{"compound": "ZrIrAgIn", "space_group": "F-43m, No. 216", "method": "DFT-PBEsol", "electronic DOS in a window of about ±0.2 eV centered on the Fermi energy [states/eV per atom]": 0.714, "⟨vF⟩ [10⁵ m/s]": 3.749}
{"compound": "Cd2Cu4S3Se3", "space_group": "P3m1, No. 156", "method": "r2SCAN+SOC", "atomic volume [Å³ per atom]": 21.0}
{"compound": "Sr2P2O7", "space_group": "C2/m, No. 12", "method": "MACE-MPA-0 (machine-learned potential)", "atomic volume [Å³ per atom]": 15.2, "measured": "Sr2P2O7 (Pna21): volume = 14.42 Å³/atom (diffraction)"}
{"compound": "ordered WGe0.5Si0.5", "space_group": "Fm-3m, No. 225", "method": "WC", "electronic DOS in a window of about ±0.2 eV centered on the Fermi energy [states/eV per atom]": 1.081, "⟨vF⟩ [10⁵ m/s]": 4.230}
{"compound": "TaMo3Se7Te", "space_group": "P3m1, No. 156", "system": "P = 3 GPa", "method": "HSE06+D3(BJ)", "atomic volume [Å³ per atom]": 18.9}
{"compound": "CuO", "space_group": "P4_2/mmc, No. 131", "system": "under biaxial strain of +3% in the (100) plane", "method": "PBEsol+DMFT", "calculated band gap [eV]": 2.35}
{"compound": "MnTiF6", "space_group": "Fm-3m, No. 225", "method": "PBEsol+U", "largest local spin magnetic moment μ_spin [μB]": 4.249}
{"compound": "Mn3Pb", "space_group": "P6_3/mmc, No. 194", "method": "MACE-MPA-0 (machine-learned potential)", "wavenumber of the lowest-lying optical phonon at the Brillouin zone centre (negative if imaginary) [1/cm]": 64.84}
{"compound": "FeGa2", "space_group": "Pmmm, No. 47", "method": "DFT-r2SCAN", "polycrystalline longitudinal elastic wave velocity vl [km/s]": 5.254, "transverse sound velocity vt of the polycrystalline aggregate [km/s]": 3.008, "elastic Debye temperature θD [K]": 399.1}
{"compound": "chalcopyrite CuAlS2", "space_group": "I-42d", "method": "DFT-PBEsol", "atomic volume [Å³ per atom]": 18.1, "measured": "volume = 18.57 Å³/atom (diffraction)"}
{"compound": "trirutile MgBi2O6", "system": "under biaxial strain of -1% in the (001) plane", "method": "PET-OMat-S (machine-learned potential)", "wavenumber of the lowest-lying optical phonon at the Brillouin zone centre (negative if imaginary) [1/cm]": -106.9}
{"compound": "Ir2SbAsSe2", "space_group": "P21", "system": "-2.25% uniaxial strain along [001]", "method": "DFT-PBEsol", "ΔE vs. the undeformed cell [meV per atom]": 8.734, "uniaxial tensile stress (negative in compression) [GPa]": -6.742}